DFT results

compound & space group & system & theory & remark & calculated minimum direct energy gap [eV] & lab value \\
\hline
trigonal ScYO$_{3}$ & P3m1 & - & DFT (PBE) & - & 4.099 & - \\
orthorhombic ordered Mg$_{0.25}$Zn$_{0.75}$O & Pmm2 & -2% biaxial strain in the (001) plane & HSE06@PBE & - & 2.999 & Mg0.25Zn0.75O (alloy, P63mc): band gap = 3.83 eV (film, optical absorption) \\
orthorhombic Hg$_{2}$Cd$_{2}$Cl$_{3}$I$_{5}$ & Pmm2 & +3% biaxial strain in the (001) plane & HSE06@PBE & - & 2.042 & - \\
YInN2 & P4/nmm & +0.8% uniaxial strain along [110] & vdW-DF-C09 & - & 0.701 & - \\
orthorhombic Li$_{8}$SiGeO$_{8}$ & Amm2 & +1% uniaxial strain along [010], other dimensions held & hybrid DFT (HSE06) & - & 6.238 & - \\
tetragonal AlYO$_{3}$ & I4/mcm & - & B3LYP+D3(BJ)-ATM & - & 5.716 & - \\
brookite TiO2 & Pbca & -1.2% biaxial strain in the (001) plane & rev-vdW-DF2 & - & 2.269 & unstrained TiO2 (brookite, Pbca): band gap = 3.2 eV (direct) \\
Sc2Ge2Te5 & P-3m1 & - & B3LYP & - & 1.536 & - \\
orthorhombic ordered Ge$_{0.25}$Si$_{0.75}$ & Fmm2 & +2% biaxial strain in the (100) plane & GFN1-xTB (tight binding) & doubtful: the gap is so narrow that the bands may be crossed or inverted & 0.593 & - \\
colquiriite AlCaLiF$_{6}$ & - & - & B3LYP & - & 10.16 & optical gap = 10.7 eV (optical absorption edge) \\
orthorhombic Al$_{2}$YLaO$_{6}$ & Imm2 & +5.4% shear strain between [001] and [100] & HSE06@PBE & - & 6.136 & - \\
rhombohedral SnGe$_{4}$SeTe$_{4}$ & R3m & +2.4% biaxial strain in the (0001) plane, other dimensions held & rev-vdW-DF2 & - & 0.608 & - \\
chalcopyrite GaAgSe$_{2}$ & - & -1.6% uniaxial strain along [100] & PBE0@PBE & - & 1.910 & unstrained GaAgSe2 (chalcopyrite, I-42d): band gap = 1.74 eV (direct) \\
SiTe2 & I-42d & - & GW (G0W0 from PBE) & - & 1.912 & - \\
Ga4TeSe3 & P3m1 & +0.5% uniaxial strain along [0001] & HSE06@PBE & - & 1.138 & - \\
tetragonal AgLiSe & P4/nmm & - & PBE0 & - & 2.575 & - \\
orthorhombic ordered Hf$_{0.5}$Zr$_{0.5}$O$_{2}$ & Cmmm & - & PW91 & - & 3.704 & - \\
In2GaAs3 & I-4m2 & - & HSEsol & - & 0.518 & - \\
orthorhombic PbSe & Cmcm & - & hybrid DFT (HSE06) & - & 1.294 & PbSe (rocksalt, Fm-3m): smallest direct gap = 0.29 eV (300 K, direct) \\
tetragonal La$_{2}$S$_{2}$Te & I4/mmm & at 6 GPa & GW (G0W0 from PBE) & - & 1.395 & - \\
calcite-type FeBO$_{3}$ & - & - & BLYP & - & 0.777 & - \\
rhombohedral Nb$_{2}$LiNaO$_{6}$ & R3 & - & DFT (r2SCAN) & - & 3.693 & - \\
orthorhombic SbTaCl$_{8}$ & Cmmm & at 1 GPa & HSE06@PBE & - & 2.150 & - \\
Cu2InAlSe4 & I-4 & - & r²SCANh & - & 1.374 & - \\